* BaVZnF6 (space group P312): DFT (r2SCAN) net spin moment 0.33 μ_B/atom
* TaRu$_{3}$ (space group I4/mmm, No. 139): r2SCAN+SOC formation enthalpy -0.15 eV/atom
* CaNbNO$_{2}$ (space group P4mm, No. 99): DFT (r2SCAN) calculated band gap 2.33 eV [experiment: CaNbNO2 (perovskite, Pnma): band gap = 2.0 eV]
* CsIn$_{4}$Br$_{5}$ (space group I4/m, No. 87): WC hole effective mass (harmonic mean over directions) 0.691 m₀
* Zn$_{5}$Ge (space group C2/m, No. 12): vdW-DF3-opt1 (remark: doubtful: it includes the strain energy of another functional's geometry) formation enthalpy 0.09 eV/atom
* MgSc$_{3}$C (space group Pm$\bar{3}$m, No. 221): PET-OMAD-S (machine-learned potential) formation enthalpy -0.37 eV/atom
* Ga$_{4}$N$_{3}$P (space group P3m1, No. 156): rev-vdW-DF2 formation enthalpy -0.36 eV/atom
* ZrHfZn$_{4}$ (space group F$\bar{4}$3m, No. 216): hybrid DFT (HSE06) formation enthalpy -0.22 eV/atom
* HfVNi$_{2}$Ge$_{4}$ (space group P4mm, No. 99): PBEsol+DMFT highest long-lived on-site d-electron moment in the paramagnetic (PM) phase 0.504 μB, max. instantaneous d moment 1.980 μB, m*/m$_{band}$ 1.365
* Ca$_{3}$AlO (space group Pm$\bar{3}$m, No. 221): DFT-PBEsol lowest optical-branch frequency at the BZ center (negative for an imaginary mode) 147.7 cm⁻¹, electron-phonon mass enhancement parameter λ 0.357, average distance an electron travels between collisions at room temperature 4.667 nm
* ScSbO$_{4}$ (space group C2/m, No. 12): DFT-PBEsol calculated smallest direct gap 3.331 eV
* spinel MgV$_{2}$O$_{4}$ (space group Fd$\bar{3}$m, No. 227), uniaxially strained by +0.8% along [001]: MS-B86bl (remark: not the ground state) average DOS within approximately ±0.4 eV of the Fermi level 0.489 states/eV per atom, spin polarisation of the electronic states near the Fermi level 99.40 %, largest atomic spin magnetic moment 1.860 μB [experiment: MgV2O4 (Fd-3m): ordered moment = 0.47 μB (for V, the component along c, at a low temperature, by neutron diffraction, on a single crystal)]
* Zr$_{2}$FeZn (space group P4/mmm, No. 123): DFT-PBEsol V/N 16.7 Å³/atom
* GaSe$_{2}$ (space group P1, No. 1): DFT-PBEsol V/N 24.0 Å³/atom
* HgZn$_{5}$S$_{4}$Te$_{2}$ (space group R3, No. 146): DFT-PBEsol bulk modulus 64 GPa
* potassium indium double tungstate (space group P$\bar{3}$m1, No. 164): PET-OMat-S (machine-learned potential) bulk modulus 30 GPa
* AgSc$_{2}$AsSe$_{2}$ (space group I$\bar{4}$m2, No. 119), keeping the AgGa$_{2}$AsSe$_{2}$ lattice: DFT (r2SCAN) lowest optical-branch frequency at the BZ center (negative for an imaginary mode) -45.73 cm⁻¹, mean clamped-ion dielectric constant 7.492, directionally averaged long-wavelength refractive index 2.737
* EuY2O4I (space group P4/mmm), on the lattice of EuSb2O4I: DFT (r2SCAN) lowest optical-branch frequency at the BZ center (negative for an imaginary mode) 14.67 cm⁻¹
* B2Ga2Al3As7 (space group R3m): PET-MAD-S 1.6 (machine-learned potential) V/N 20.2 Å³/atom
* Ba2MgS2Br2 (space group I4/mmm): r2SCAN+D3(BJ) calculated band gap 2.91 eV
* Ca$_{3}$Zn$_{3}$S$_{4}$Te$_{2}$ (space group P3m1, No. 156): DFT (r2SCAN) formation enthalpy -1.19 eV/atom
* Mn$_{3}$FeNi$_{2}$Al$_{6}$ (space group Cmmm, No. 65): DFT (r2SCAN) average DOS within approximately ±0.4 eV of the Fermi level 0.469 states/eV per atom, spin polarisation of the electronic states near the Fermi level -7.10 %, largest atomic spin magnetic moment 2.860 μB
* Na$_{2}$LiSe$_{3}$ (space group Cm, No. 8): DFT (r2SCAN) Se-site bond distance averaged over the first neighbor shell 2.441 Å
* MgOF (space group C2/m, No. 12): DFT (r2SCAN) D$_{calc}$ 3.334 g/cm³, average nearest-neighbor distance ⟨d$_{NN}$⟩ 1.853 Å, lattice constant a 6.786 Å, unit-cell parameter b 3.257 Å, c 5.364 Å, lattice angle β of the conventional cell 94.66 degrees